C20H17ClN2O4 (P1): calculated and measured properties

Volume. Calculations give 9.599 Å³/atom with r2SCAN+D3(BJ), 9.52 Å³/atom with r2SCAN+rVV10, 9.659 Å³/atom with rVV10, 9.813 Å³/atom with HSE06+D3 and 9.783 Å³/atom with PET-OMat-S+D3(BJ) (machine-learned potential). Measurements give 10.29 Å³/atom (296 K, diffraction).